Calculated properties

When Ag2ZnGeTe4 (I-42m, no. 121) is calculated with BEEF-vdW, the mean atomic volume is 32.5 A^3/atom. When CsRbCaCl4 (I4mm, no. 107) is calculated with PET-OMat-S (machine-learned potential), the Voigt–Reuss–Hill shear modulus is 7.24 GPa, the E_VRH is 19.09 GPa, the elastic stiffness constant C11 is 38.47 GPa, the elastic stiffness constant C12 is 5.52 GPa, the elastic stiffness constant C13 is 9.17 GPa and the elastic stiffness constant C33 is 33.84 GPa. When zeta-Ti4N3 is calculated with r²SCAN+SOC, the DOS near E_F (about ±0.2 eV) is 0.510 states/eV per atom. We ran DFT (PBEsol) on Hg2Mg2Se3Te (P-4m2, no. 115) (-0.8% biaxial strain in the (100) plane) (remark: without LO-TO splitting) and found that its highest-frequency Γ mode without LO–TO splitting is 287 1/cm. We ran GW (G₀W₀@r²SCAN) on In7P5As2 (R3m, no. 160) and found that its computed energy gap is 0.81 eV. We ran DFT (r2SCAN) on Sc2N (I41/amd, no. 141) and found that its mean atomic volume is 16.0 A^3/atom. We ran DFT (r2SCAN) on YTaGe (P4/nmm, no. 129) (remark: doubtful: the average over energy may be far from the value at the Fermi level itself, and can even change the other way) and found that its DOS near E_F (about ±0.2 eV) is 0.929 states/eV per atom. When Cd2SnZn2Te5 (Imm2, no. 44) is calculated with r²SCAN+SOC, the ΔE_f is -0.40 eV atom⁻¹. We ran hybrid DFT (HSE06) on Zr3NbN4 (Pm-3m, no. 221) (on the lattice of Ti3NbN4) and found that its DOS near E_F (about ±0.2 eV) is 0.258 states/eV per atom. When ZnTl2 (I4/mcm, no. 140) is calculated with hybrid DFT (HSE06), the ΔE_f is 0.07 eV atom⁻¹. When InAlPAs (R3m, no. 160) is calculated with hybrid DFT (HSE06), the computed lowest direct band-gap energy E_dir is 1.977 eV. We ran DFT (PBEsol) on layered perovskite K2SrTa2O7 (at 12 GPa) (remark: without LO-TO splitting) and found that its highest-frequency Γ mode without LO–TO splitting is 849 1/cm. We ran DFT (r2SCAN) on Fe3Ge (Pm-3n, no. 223) and found that its DOS near E_F (about ±0.2 eV) is 0.374 states/eV per atom, its spin polarization P close to the Fermi level is -29.29 % and its largest atomic spin magnetic moment is 2.801 μB. In the lab, Fe3Ge (Pm-3m) shows an ordered moment of 2.2 μB (for Fe, by magnetisation measurements). When zinc telluride (R3m, no. 160) is calculated with DFT (PBEsol), the mean atomic volume is 27.9 A^3/atom. When ZnTe (F-43m) is measured, the volume is 28.22 Å³/atom (diffraction). We ran hybrid DFT (HSE06) on Ba2AgAuAs2 (P-6m2, no. 187) (remark: doubtful: it includes the strain energy of another functional's geometry) and found that its ΔE_f is -0.98 eV atom⁻¹. We ran PBEsol+DMFT on Ni5In (Cmmm) and found that its maximum long-time d-shell magnetic moment in the paramagnetic phase is 0.233 μB, its highest instantaneous on-site magnetic moment of the d electrons is 1.022 μB and its m*/m_band is 2.031. We ran optB88-vdW on Zn4STe3 (P3m1) and found that its elastic stiffness constant C33 is 97.13 GPa, its elastic stiffness constant C44 is 18.76 GPa, its Voigt-Reuss-Hill Poisson ratio ν_VRH is 0.299, its polycrystalline longitudinal elastic wave velocity v_l is 3.887 km s⁻¹, its polycrystalline shear wave velocity is 2.082 km s⁻¹ and its Debye temperature (elastic) is 229.3 K. We ran DFT (r2SCAN) on Cs2ZrBr5I (I4mm, no. 107) (-0.8% biaxial strain in the (100) plane) and found that its computed lowest direct band-gap energy E_dir is 2.650 eV. When Ca2In4S5O3 (Cm, no. 8) is calculated with DSH+SOC, the computed energy gap is 2.66 eV. When In6P5As (Pmm2) is calculated with DFT (PBEsol), the ΔE_f is -0.20 eV atom⁻¹. When Ga7AlAs7Sb (R3m, no. 160) is calculated with SCAN+rVV10 (remark: doubtful: it includes the strain energy of another functional's geometry), the ΔE_f is -0.34 eV atom⁻¹. We ran DFT (PBEsol) on LaAuO3 (R-3c) and found that its ΔE_f is -1.67 eV atom⁻¹. When Sc3AlN4 (Pm-3m, no. 221) (+4.5% biaxial strain in the (001) plane) is calculated with DFT (r2SCAN), the strain energy is 52.35 meV per atom and the average in-plane stress (σ_xx + σ_yy)/2 (tensile > 0) is 15.76 GPa. We ran PET-OMat-S+D3(BJ) (machine-learned potential) on Al5AsSb4 (I-4, no. 82) and found that its Voigt–Reuss–Hill shear modulus is 30.72 GPa, its E_VRH is 78.17 GPa, its elastic stiffness constant C11 is 91.54 GPa, its elastic stiffness constant C12 is 36.35 GPa, its elastic stiffness constant C13 is 43.68 GPa and its elastic stiffness constant C33 is 84.22 GPa. When MgZn3S2Se2 (Amm2, no. 38) is calculated with MGGAC, the computed energy gap is 3.00 eV. When AlB6N4P3 (R3m, no. 160) (-1.5% biaxial strain in the (0001) plane) is calculated with DFT (PBEsol) (remark: without LO-TO splitting), the highest-frequency Γ mode without LO–TO splitting is 1121 1/cm. When OsRuFe2P8 (C2/m, no. 12) (-1% uniaxial strain along [001]) is calculated with DFT (PBEsol) (remark: without LO-TO splitting), the highest-frequency Γ mode without LO–TO splitting is 513 1/cm. When Cu2Sb-type MnAlGe (P4/nmm) (+2% biaxial strain in the (110) plane) is calculated with DFT (PBEsol) (remark: without LO-TO splitting), the highest-frequency Γ mode without LO–TO splitting is 313 1/cm. When KCdCl2Br (P4/mmm, no. 123) is calculated with SCAN+rVV10 (remark: doubtful), the reciprocal of the direction-averaged inverse hole effective mass is 0.538 m_0. We ran DFT (r2SCAN) on AlB2N3 (P63mc, no. 186) (-1% biaxial strain in the (0001) plane) (remark: without LO-TO splitting) and found that its highest-frequency Γ mode without LO–TO splitting is 1264 1/cm. We ran DFT (PBEsol) on RbK3Se2 (P-4m2) and found that its reciprocal of the direction-averaged inverse hole effective mass is 2.571 m_0, its Voigt–Reuss–Hill shear modulus is 8.05 GPa, its E_VRH is 20.83 GPa, its elastic stiffness constant C11 is 27.41 GPa and its elastic stiffness constant C12 is 12.79 GPa. We ran rMS-RPBEl on HfZn3 (I4/mmm) and found that its mean atomic volume is 15.8 A^3/atom.